{"compound": "TeS₂", "space_group": "No. 166", "method": "rev-vdW-DF2", "calculated band gap [eV]": 0.30}
{"compound": "Hg₂Zn₃MgS₂Se₄", "space_group": "No. 8", "method": "GLLB-SC", "calculated smallest direct gap [eV]": 1.310}
{"compound": "Al₄NiCoW₂", "space_group": "No. 99", "method": "rVV10", "calculated band gap [eV]": 0.00}
{"compound": "BaSr₂BN₃", "space_group": "No. 123", "method": "r2SCAN", "calculated band gap [eV]": 0.34}
{"compound": "LaCuOSe", "space_group": "P4/nmm", "lab value": "volume = 18.19 Å³/atom (diffraction)", "method": "PBEsol", "volume [Å³/atom]": 17.4}
{"compound": "Kr", "space_group": "No. 229", "method": "SevenNet-0+D3(BJ) (machine-learned potential)", "volume [Å³/atom]": 50.6}
{"compound": "LuPO₄", "space_group": "No. 141", "system": "using the LuSbO₄ cell parameters", "method": "r2SCAN", "median energy of the optical transitions [eV]": 10.45}
{"compound": "CoRh₄Mo₃", "space_group": "No. 35", "method": "OFR2", "volume [Å³/atom]": 13.9}
{"compound": "Cu₃Sn₂CaO₆", "space_group": "No. 99", "method": "rev-vdW-DF2", "density of states within about 0.4 eV of the Fermi level [states/eV per atom]": 0.393}
{"compound": "Ta2TiWCo8", "space_group": "P-4m2", "system": "at 2 GPa", "method": "MACE-MPA-0 (machine-learned potential)", "volume [Å³/atom]": 12.4}
{"compound": "ZrTaCSn", "space_group": "No. 186", "method": "BLYP", "remark": "doubtful: it includes the strain energy of another functional's geometry", "energy relative to the P-3m1 order [meV/atom]": 5.157}
{"compound": "Bi₄AuPd₅", "space_group": "No. 71", "system": "[010], [001] shear strain component = +2.25%", "method": "AM05", "density of states within about 0.2 eV of the Fermi level [states/eV per atom]": 0.459}
{"compound": "HCl", "space_group": "No. 221", "system": "at 1.5 GPa", "method": "rSCAN", "calculated band gap [eV]": 0.00}
{"compound": "NiSr₂O₃I", "space_group": "No. 129", "method": "PBEsol", "volume [Å³/atom]": 17.5}
{"compound": "Mg2Y2Pt3", "space_group": "R-3m", "method": "PET-OMat-S (machine-learned potential)", "bulk modulus [GPa]": 86}
{"compound": "PbMg₅SSe₅", "space_group": "No. 146", "method": "PET-OMAD-S (machine-learned potential)", "remark": "without LO-TO splitting", "highest zone-center phonon frequency [cm-1]": 300}
{"compound": "CoSc", "space_group": "No. 63", "system": "using the YCo cell parameters", "method": "PBEsol", "remark": "doubtful", "mean Fermi velocity [10⁵ m/s]": 1.867}
{"compound": "VSiP", "space_group": "No. 129", "method": "SCAN", "density of states within about 0.2 eV of the Fermi level [states/eV per atom]": 0.183}
{"compound": "PbSnCa₂AsP", "space_group": "No. 99", "method": "HISS", "volume [Å³/atom]": 27.2}
{"compound": "Au8Zn2Mg", "space_group": "C2/m", "method": "HISS", "density of states within about 0.4 eV of the Fermi level [states/eV per atom]": 0.205}
{"compound": "ZnN6", "space_group": "C2", "system": "at 2 GPa", "method": "PBEsol", "volume [Å³/atom]": 12.8}
{"compound": "Bi₂CdK₂Rb₂", "space_group": "No. 166", "system": "+2% isotropic strain within the (10-10) plane", "method": "PBEsol", "remark": "doubtful: the gap is so narrow that the bands may be inverted", "hole mass (harmonic mean over directions) [m_e]": 1.205}
{"compound": "Na₂H₁₁PO₈", "space_group": "No. 31", "system": "uniaxial strain ∥ [100]: +1.5%", "method": "r²SCAN+D3(BJ)", "energy relative to the unstrained cell [meV/atom]": 0.278, "uniaxial stress, positive in tension [GPa]": 0.648}
{"compound": "Al₂Ga₂PSb₃", "space_group": "No. 5", "method": "MACE-MPA-0 (machine-learned potential)", "formation energy [eV/atom]": -0.23}
{"compound": "InW₂C", "space_group": "No. 194", "method": "r2SCAN", "volume [Å³/atom]": 14.7}
{"compound": "GeBiTe₃", "space_group": "No. 148", "method": "MACE-MPA-0+D3(BJ) (machine-learned potential)", "lowest optical phonon at the zone centre (negative if imaginary) [cm⁻¹]": 38.63}
{"compound": "D022 Pd₃Ta", "space_group": "No. 139", "system": "at 5 GPa", "method": "r²SCAN-L", "density of states within about 0.2 eV of the Fermi level [states/eV per atom]": 0.360, "mean Fermi velocity [10⁵ m/s]": 5.314}
{"compound": "Al₂CaS₄", "space_group": "No. 97", "system": "uniaxial strain ∥ [100]: +0.8%", "method": "PBEsol", "remark": "without LO-TO splitting", "highest zone-center phonon frequency [cm-1]": 508}
{"compound": "Al₃B₂Sb₅", "space_group": "No. 119", "system": "-4.5% isotropic strain within the (001) plane", "method": "PET-MAD-S 1.6+D3(BJ) (machine-learned potential)", "energy relative to the unstrained cell [meV/atom]": 36.96, "mean in-plane stress, positive in tension [GPa]": -5.619}
{"compound": "Hg₂Mn₂MgTe₅", "space_group": "No. 8", "system": "using the MgCd₂Hg₂Te₅ cell parameters", "method": "HSE06", "largest spin moment on one atom [μB]": 4.528}
{"compound": "CrRhAu", "space_group": "P4/nmm", "method": "r2SCAN", "remark": "not the ground state; doubtful", "formation energy [eV/atom]": 0.22}
{"compound": "ZnPo", "space_group": "Fm-3m", "method": "HSE06", "longitudinal speed of sound in a polycrystal [km/s]": 3.005, "transverse speed of sound in a polycrystal [km/s]": 1.506, "elastic Debye temperature [K]": 169.9}